DFT results

Crystal  Symmetry  System  measured  Functional  Remark  Result
costibite CoSbS  Pmn21  -  volume 17.15 Å³/atom (diffraction)  PBEsol  -  mean atomic volume 16.5 Å³ per atom
tetragonal GaTaO₄  I4₁md, #109  -  -  r2SCAN+D3(BJ)  -  computed minimum vertical band gap 2.948 eV
Zr3HfAl8  P3m1  -  -  MACE-MPA-0 (machine-learned potential)  -  G_H 82.70 GPa; E_VRH 207.3 GPa; elastic constant C11 257.5 GPa; elastic constant C12 82.27 GPa; elastic constant C13 84.34 GPa; elastic constant C33 242.6 GPa
Sc2TiNbO7  Cm  -  -  r2SCAN  -  D_calc 3.843 g/cm³; mean nearest-neighbour distance 1.919 angstrom; cell parameter a 6.303 angstrom; unit-cell edge length b 8.967 angstrom; c-axis lattice parameter 5.323 angstrom; ∠(a, c) of the conventional cell 100.1 °
rhombohedral Sc₂YGaN₄  R3m, #160  -  -  r2SCAN+D3(BJ)  -  average electron effective mass 0.35 m0
trigonal BaFeSO₆  P312, #149  -  -  r2SCAN  -  magnetic moment 0.22 μB per atom
Nb3VCN2  Immm  -  -  PBEsol  -  intrinsic resistivity at 300 K 36.3 micro-ohm cm
tetragonal YNiHgGe₂  I4̄m2, #119  -  -  HSE06  -  lowest zone-center optical phonon frequency (negative if imaginary) 33.29 cm^-1
Na2YBiTe4  P2/m  +2% biaxial strain in the (100) plane, other dimensions held  -  r2SCAN  without LO-TO splitting  top zone-centre optical mode 166 cm^-1
monoclinic BaAgAuF₆  C2, #5  -  -  r2SCAN+D3(BJ)  -  mean atomic volume 17.0 Å³ per atom
rhombohedral Ti₂GaN  R3m, #160  -  -  HISS  -  electronic DOS in a window of about ±0.2 eV centered on the Fermi energy 0.320 states/eV per atom; average electron speed at the Fermi level 4.905 10⁵ m/s
rhombohedral Be₂Cd₃S₃Te₂  R3m, #160  -  -  r2SCAN  -  heat of formation -0.62 eV atom⁻¹